Simulation summary

With PET-OMat-S (machine-learned potential), we obtain for PdCuNiSn in F-43m a volume of 15 Å³ per atom.
With r²SCAN, we obtain for MoW3Te8 in Imm2 (-1.5% uniaxial strain along [001]) a hole mass (harmonic mean over directions) of 0.536 m_e.
Calculations on cubic LaAlO3 in Pm-3m (-2.4% biaxial strain in the (111) plane) with MACE-MPA-0 (machine-learned potential) yield an energy relative to the unstrained cell of 18.55 meV/atom and a mean in-plane stress, positive in tension of -11.59 GPa.
Calculations on cesium strontium zinc bromide (Cs$_{2}$SrZnBr$_{6}$) in No. 87 with HSE06@PBE yield a calculated band gap of 4.0 eV.
With LDA, we obtain for copper chromium sulfide (CuCrS$_{2}$) in No. 160 (under biaxial strain of +3% in the (0001) plane) a largest spin moment on one atom of 2.930 μB, an energy relative to the unstrained cell of 13.21 meV/atom and a mean in-plane stress, positive in tension of 4.545 GPa. Experiment gives unstrained CuCrS2 (R3m) an ordered moment of 2.37 μB (for Cr, by neutron diffraction).
With AM05, we obtain for VHfZrNbO8 in I-4 (at 3 GPa) a calculated band gap of 0.0 eV.
Calculations on monoclinic CsH$_{2}$PO$_{4}$ in No. 11 (-4.5% [001] uniaxial strain, lateral dimensions fixed) with PBEsol (remark: without LO-TO splitting) yield a highest zone-center phonon frequency of 2462 cm⁻¹. Experiment gives unstrained CsH2PO4 (P21) a highest zone-centre phonon of 2680 cm⁻¹ (80 K, Raman).
With r²SCAN, we obtain for zirconium titanium palladium silicide (Zr$_{2}$TiPdSi$_{4}$) in No. 6 (+3% [001] uniaxial strain) a density of states within about 0.2 eV of the Fermi level of 0.379 states/eV per atom, an energy relative to the unstrained cell of 3.650 meV/atom and a uniaxial stress, positive in tension of 2.493 GPa.
With PET-MAD-S 1.6+D3(BJ) (machine-learned potential), we obtain for hafnium palladium silicide (HfPdSi) in No. 62 (at 15 GPa) a lowest optical phonon at the zone centre (negative if imaginary) of 123.4 cm⁻¹.
With CHGNet 0.3.0+D3(BJ) (machine-learned potential), we obtain for Zn2SSe in P-4m2 (+1.5% biaxial strain in the (001) plane, other dimensions held) (remark: without LO-TO splitting) a highest zone-center phonon frequency of 251 cm⁻¹.
Calculations on barium zirconium tin oxide (Ba$_{2}$ZrSnO$_{6}$) in No. 139 (in the unit cell of Pb$_{2}$ZrSnO$_{6}$) with HSE06@PBE yield a calculated smallest direct gap of 6.345 eV. In experiments on unstrained BaZr0.5Sn0.5O3 (alloy, Pm-3m), the band gap is 4.2 eV (UV-vis diffuse reflectance at room temperature).
With r²SCAN, we obtain for indium chromium manganese oxide (In$_{3}$CrMn$_{2}$O$_{9}$) in No. 63 a largest spin moment on one atom of 4.000 μB.